Simulation summary

| crystal | symmetry | system | functional | remark | result | experiment |
|---|---|---|---|---|---|---|
| V2Se3 | C2/c | - | r2SCAN+SOC | - | magnetocrystalline anisotropy K 0.071 MJ/m³; anisotropy energy E_ani 0.022 meV per magnetic atom; μ₀H_a 0.38 T; magnetic hardness parameter κ 0.64; theoretical maximum energy product 43 kJ/m³ | - |
| hexagonal CrH | P63/mmc | - | r²SCAN | - | Poisson's ratio of a randomly oriented polycrystal 0.0945 | - |
| Pt2Ni2ZrHf2As4 | Pm, monoclinic | - | r²SCAN | - | universal elastic anisotropy (AU) 0.14 | - |
| Ir2Rh3V3 | Immm, orthorhombic | 193Ir Mössbauer spectrum | r²SCAN | - | Ir Mössbauer ΔEQ -0.75 mm/s; electric field gradient Vzz at Ir -4.67 ×10²¹ V/m²; Ir quadrupolar asymmetry parameter ηQ 0.54 | - |
| Co3TaSc2 | Cmmm, orthorhombic | - | r2SCAN+SOC | - | magnetocrystalline anisotropy K 0.18 MJ/m³; anisotropy energy E_ani 0.035 meV per magnetic atom | - |
| HfCe2Cs2S6 | C2/m, monoclinic | - | r2SCAN+rVV10 shifted to the HSE06 gap | - | index of refraction at 589 nm for light polarized perpendicular to the ab-plane 2.00; index of refraction for b-polarized light (589 nm) 2.14; a-axis refractive index at 589 nm 2.14 | - |
| InAlSeS2 | Cmc21 | - | r2SCAN+rVV10 | - | rms vibrational amplitude of indium along a single axis at T = 0 K 0.042 angstrom; rms vibrational amplitude of aluminum along a single axis at T = 0 K 0.053 angstrom; rms vibrational amplitude of selenium along a single axis at T = 0 K 0.044 angstrom; rms vibrational amplitude of sulfur along a single axis at T = 0 K 0.053 angstrom | - |
| Ir2La3Ge3 | Cmcm, orthorhombic | 193Ir Mössbauer spectrum | r²SCAN | - | Ir Mössbauer ΔEQ 3.25 mm/s; electric field gradient Vzz at Ir 21.1 ×10²¹ V/m²; Ir quadrupolar asymmetry parameter ηQ 0.01 | - |
| V2TeSe3 | Pm, monoclinic | - | r2SCAN+SOC | - | m_orb(Te) for M ∥ [0.14 0 1] 0.004 Bohr magnetons; orbital moment μL of Te for b-axis magnetisation 0.011 Bohr magnetons | - |
| AlIrTi6 | Amm2, orthorhombic | 193Ir Mössbauer spectrum | r²SCAN | - | Ir Mössbauer ΔEQ -1.35 mm/s; electric field gradient Vzz at Ir -8.73 ×10²¹ V/m²; Ir quadrupolar asymmetry parameter ηQ 0.10 | - |
| MnBaS3 | Pnma, orthorhombic | - | r²SCAN | - | AFM–PM transition temperature TN 48 K; mean-field critical temperature 181 K; TCW -187 K; spin wave (SW) bandwidth WSW 34 meV | - |
| IrCaO3 | Pnma, orthorhombic | - | r²SCAN | - | net magnetic moment μ 0.2 Bohr magnetons per atom | IrCaO3 (Cmcm): saturation moment per atom = 0.008 μB (polycrystal, 5 K, SQUID magnetometry) |
| Sc2W3O12 | Pbcn | Nb on W's site, site 8d at 0.14 0.4 0.38, in the growth that favours it most | r2SCAN with HSE06 band edges | - | formation energy for EF in the middle of the band gap 1.47 eV | - |
| NpSc2K3Se6 | C2/m, monoclinic | - | r2SCAN+rVV10 | - | nearest-neighbour Sc–Se distance 2.76 angstrom; nearest-neighbour Np–Se distance 2.91 angstrom; nearest-neighbour K–Se distance 3.17 angstrom | - |
| HgNH2Cl | Pmma, orthorhombic | T = 300 K | r2SCAN+rVV10 | - | frequency below which phonons contribute 50% of κL 47 cm⁻¹ | - |
| CsMnSb | P4/nmm | - | r²SCAN | - | AFM–PM transition temperature TN 242 K; fastest spin-wave speed 23 km s⁻¹ | - |
| AuPd3 | Imm2, orthorhombic | 197Au Mössbauer spectrum | r²SCAN | - | Au Mössbauer ΔEQ 0.13 mm/s; electric field gradient Vzz at Au 1.09 ×10²¹ V/m²; Au quadrupolar asymmetry parameter ηQ 0.80 | - |
| Pt2FeGe | Fmmm | - | r²SCAN | - | Fe quadrupolar asymmetry parameter ηQ 0.10 | - |
| Zn3Cr | Cmcm, orthorhombic | - | r2SCAN+SOC | - | orbital magnetic moment of chromium with spins along c -0.019 Bohr magnetons; orbital moment μL of Cr for b-axis magnetisation -0.018 Bohr magnetons | - |
| thortveitite (Sc2Si2O7) | C2/m, monoclinic | Sc-on-Si antisite defect, at the chemical potential limit most favorable to the defect | r2SCAN with HSE06 band edges | - | formation energy for EF in the middle of the band gap 1.48 eV | - |
| Ni(SCN)2 | C2/m | at 300 K | r2SCAN+rVV10 | - | median τ of heat-carrying phonons along the κ_max direction 8.4 ps | - |
| Ruddlesden-Popper SnBa2O4 | I4/mmm, tetragonal | Sn self-interstitial, at the chemical potential limit most favorable to the defect | r2SCAN with HSE06 band edges | - | defect formation energy ΔHD,q (q = +4, EF = EV) -3.94 eV; defect formation energy ΔHD,q (q = +3, EF = EV) -1.42 eV; defect formation energy ΔHD,q (q = +2, EF = EV) -0.13 eV | - |
| MnAg2TeO6 | R3, rhombohedral | T = 300 K | r2SCAN+U | - | cubic force at classical thermal amplitudes (% of harmonic) 15; % of heat-carrying phonon scattering from 4ph processes 15; percentage contribution of tunneling to thermal conductivity 11 | - |
| AlP(111)A/GaAs(111)B heterojunction, coincidence cell 3 | - | - | r2SCAN+rVV10 with dielectric-dependent hybrid r2SCAN band edges | not checked against measurements | barrier height for electrons going from GaAs to AlP -0.10 eV | - |
| gurimite (V2Ba3O8) | - | vanadium vacancy defect | r2SCAN with HSE06 band edges | - | (+/2+) double donor level above the valence band 2.14 eV; (+/2+) double donor level below the conduction band 3.25 eV; (0/+) donor level above the valence band 3.04 eV; (0/+) donor level below the conduction band 2.34 eV; (−/0) acceptor level above the valence band 3.12 eV; (−/0) acceptor level below the conduction band 2.26 eV | - |
| InRu5V4 | P4/mmm, tetragonal | - | r2SCAN+SOC | - | magnetocrystalline anisotropy K 0.46 MJ/m³; anisotropy energy E_ani 0.10 meV per magnetic atom | - |
| Lu2OsPd | P4/mmm | - | r²SCAN | - | electric field gradient Vzz at Os 13.5 ×10²¹ V/m²; Os quadrupolar asymmetry parameter ηQ 0.00 | - |
| Mg4GeSi | P4/mmm, tetragonal | - | r²SCAN | - | hole-polaron mass m_pol 0.39 m_0 | - |
| V4FeRh4 | I4/mmm | - | r2SCAN+SOC | - | orbital magnetic moment of iron with spins along c 0.051 Bohr magnetons; orbital moment of Fe for a-axis magnetisation 0.060 Bohr magnetons | - |
| La6Pd2C | P21/c | - | r²SCAN | - | electric field gradient Vzz at Pd 10.3 ×10²¹ V/m²; Pd quadrupolar asymmetry parameter ηQ 0.20; absolute value of eQV_zz/h at the palladium nucleus 165 MHz; highest ν_NQR(Pd) 49.0 MHz; electric field gradient Vzz at C 0.24 ×10²¹ V/m²; C quadrupolar asymmetry parameter ηQ 0.69 | - |
| Zn6MnSc2 | P-3m1, trigonal | - | r2SCAN+SOC | - | magnetocrystalline anisotropy K 0.022 MJ/m³; anisotropy energy E_ani 0.021 meV per magnetic atom | - |
| Pd7AuAs2 | I4/mmm | 197Au Mössbauer spectrum | r²SCAN | - | Au Mössbauer ΔEQ 0.21 mm/s; electric field gradient Vzz at Au 1.95 ×10²¹ V/m²; Au quadrupolar asymmetry parameter ηQ 0.00 | - |